Compound  Symmetry  Functional  Average volume per atom [Å^3/atom]  experimental value
LiGa  Fd-3m  DFT-PBE  15.6  volume 14.54 Å³/atom (diffraction)